Calculated properties

[DFT-HSE06] tetragonal TiGeO4 [#113]: calculated direct band gap = 3.126 eV
[DFT-PBEsol] monoclinic ordered Mg1.5Zn1.5In2N4 [#5]: average volume per atom = 14 Å3/atom
[DFT-PBEsol] trigonal HfSi2CGe2 [#156] (remark: doubtful: the cells may differ in a second way, such as a distortion that only some of them made, so their differences needn't come from the stated change): average volume per atom = 16 Å3/atom
[DFT (LDA)] orthorhombic ordered In0.4Ga0.4Al0.2Sb [#20] (remark: doubtful: it includes the strain energy of another functional's geometry): relative energy E_rel (reference: C2 ordering) = 0.437 meV per atom
[DFT-PBEsol] D022 VNi3 [#139], at 6 GPa: volume strain ε_V = -2.330 %
[PET-OMat-S (machine-learned potential)] tetragonal Mg2Pb3Se5 [#139], -1.6% uniaxial strain along [100]: average volume per atom = 27 Å3/atom
[MS2] Bi2Te3 [R-3m], +1.5% biaxial strain in the (0001) plane, other dimensions held (remark: doubtful: the gap is so narrow that the bands may be inverted): hole effective mass (harmonic mean over directions) = 0.070 m_0 [measured: unstrained Bi2Te3 (R-3m): hole mass = 0.21 m_e (300 K)]
[PBE0@PBE] Cd3Se3O10 [P21], -1.5% biaxial strain in the (010) plane: calculated band gap = 5.7 eV [measured: unstrained Cd3Se3O10 (P21): band gap = 4.39 eV (298 K, UV-vis diffuse reflectance)]
[r²SCAN+D3(BJ)] high quartz (SiO2): electron effective mass = 0.52 m_0 [measured: SiO2 (amorphous): electron mass = 0.5 m_e (film, tunnelling effective mass, thermally grown thin oxide, Fowler-Nordheim tunnelling)]
[DFT-PBEsol] tetragonal PtNi4Al5 [#123]: E_form = -0.7 eV atom⁻¹
[r²SCAN+D3(BJ)-ATM] orthorhombic ordered Na0.5Li0.5GaSe2 [#20], +1.5% uniaxial strain along [010], other dimensions held: electron effective mass = 0.29 m_0
[PET-OMat-S (machine-learned potential)] rhombohedral LiSnTeSe [#160]: elastic constant C44 = 19.39 GPa, ν_H = 0.258, polycrystalline longitudinal sound velocity = 3.298 km/s, transverse wave speed c_T in a polycrystalline solid = 1.883 km/s, θ_D^el = 211.9 K
[DFT-r2SCAN] MgCd2Hg3Te6 [P3m1]: E_form = -0.5 eV atom⁻¹
[DFT-r2SCAN] Ir2P [Fm-3m] (remark: without LO-TO splitting): highest-frequency Γ mode without LO–TO splitting = 325 cm^-1
[vdW-DF-cx] rhombohedral Pb3TaPO8 [#160] (remark: doubtful: it includes the strain energy of another functional's geometry): E_form = -2.0 eV atom⁻¹
[EAM (force field)] cubic Laves phase Au2Pb, +1.6% biaxial strain in the (001) plane: average volume per atom = 21 Å3/atom [measured: unstrained Au2Pb (Fd-3m): volume = 20.75 Å³/atom (diffraction)]
[DFT-PBEsol] tetragonal Ba3O2S [#139]: unit cell dimension a = 4.196 Å, unit cell dimension c = 17.38 Å, density = 5.168 g cm⁻³, average nearest-neighbour interatomic distance = 2.723 Å
[MACE-MPA-0 (machine-learned potential)] orthorhombic ordered Sn0.4Si0.1Ge0.5 [#44]: E_form = 0.1 eV atom⁻¹
[HSE06@PBE] Zn2STe [P3m1], at 1 GPa: calculated direct band gap = 1.041 eV
[DFT (LDA)] In4BrClI2 [Cm], at 1.5 GPa: calculated band gap = 0.6 eV
[GW (G0W0 from PBE)] monoclinic Sb2S3 [#12]: calculated band gap = 1.2 eV [measured: Sb2S3 (orthorhombic, Pnma): band gap = 1.72 eV (298 K, direct)]
[HSE06@PBE] monoclinic AsB3O6 [#5], +3% uniaxial strain along [001]: calculated direct band gap = 6.247 eV
[GW (G0W0 from PBE)] rhombohedral CuAlC2O6 [#148], +1.5% biaxial strain in the (0001) plane: calculated band gap = 3.4 eV
[PBE+U] monoclinic Na3V6O13 [#12]: max. atomic spin moment m_s = 1.480 μB
[DFT-PBEsol] orthorhombic ordered SrZr0.5Hf0.5O3 [#25]: electron effective mass = 0.57 m_0
[MACE-MPA-0 (machine-learned potential)] rhombohedral ordered InGa0.5Al0.5S3 [#146]: bulk modulus K = 80 GPa
[DFT-PBEsol] tetragonal InGa2N3 [#119], -2% uniaxial strain along [001]: minimum optical phonon frequency ω_min at the Γ point (imaginary modes negative) = 124.0 cm^-1
[DFT-r2SCAN] rhombohedral ordered GdSe0.5S0.5 [#166] (remark: doubtful): DOS near E_F (about ±0.2 eV) = 0.451 states/eV per atom
[DFT-PBE] tetragonal LiCdAsO4 [#82], on the lattice of LiMnAsO4: average nearest-neighbour interatomic distance = 1.819 Å, mean distance between the cadmium site and the 4 closest atoms = 2.202 Å
[optB88-vdW] elpasolite Cs2LiYCl6 [#225], +1% uniaxial strain along [110]: energy relative to the unstrained structure = 0.311 meV per atom, σ (uniaxial, tension positive) = 0.347 GPa
[DFT-PBE] monoclinic ordered Sn0.5Ge0.5S0.5Te0.5 [#8], -1% uniaxial strain along [010]: unit cell dimension a = 7.605 Å, lattice constant b = 4.145 Å, unit cell dimension c = 7.218 Å, density = 5.373 g cm⁻³, average nearest-neighbour interatomic distance = 2.675 Å, minimum first-shell distance around S = 2.564 Å
[DFT (LDA)] alpha-WC: E_form = -0.3 eV atom⁻¹ [measured: formation enthalpy = -41 kJ/mol (simple hexagonal metal sublattice, 298 K)]